DFT results

crystal & symmetry & case & functional & remark & result & expt. \\
\hline
orthorhombic lead difluoride(001) surface & - & 15.7 Å slab & DFT (PBE) & - & valence band maximum below the vacuum level 6.48 eV & - \\
ScNbO4 & Pmc21 & Ta substituting for Nb, 1 in 4 & DFT (PBE) & - & theoretical width of the largest electronic gap close to E$_F$ 3.145 eV; theoretical highest occupied to lowest unoccupied eigenvalue gap 3.145 eV & undoped ScNbO4 (monoclinic wolframite-type, P2/c): band gap 4.8 eV (powder, UV-vis diffuse reflectance) \\
silicon dioxide & P6$_3$22 & - & hybrid DFT (HSE06) & - & theoretical width of the largest electronic gap close to E$_F$ 7.299 eV; theoretical highest occupied to lowest unoccupied eigenvalue gap 7.299 eV & SiO2 (phase not stated): band gap 9.0 eV (300 K) \\
Mo$_3$Co$_3$Ge$_2$Si$_2$ & Pm & - & DFT (r2SCAN) & - & electronic density of states near the Fermi level (within about 0.4 eV) 0.809 states/eV per atom & - \\
θ-aluminium oxide & - & N dopant on an O site (site 2 of 3), with 16.7% nitrogen & DFT-LDA & - & total spin magnetic moment of the cell 1 μB; largest atomic spin magnetic moment 0.274 μB & - \\
BiSi$_2$NbO$_8$ & I$\bar{4}$m2 & P dopant on an O site (2-fold site), substitution level 1/24 & DFT (PBEsol) & - & total spin magnetic moment of the cell 0.999 μB; largest atomic spin magnetic moment 0.272 μB & - \\
alpha-LiH2N & I-4 & - & DFT (PBEsol) & - & cell parameter a 4.906 Å; c-axis lattice parameter 10.24 Å & a = 5.016, c = 10.22 Å (tetragonal) \\
As$_4$P$_3$Br$_3$ & Cm & atomically thin sheet, 1-layer & HSE06@PBE & doubtful & valence band maximum below the vacuum level 5.66 eV & - \\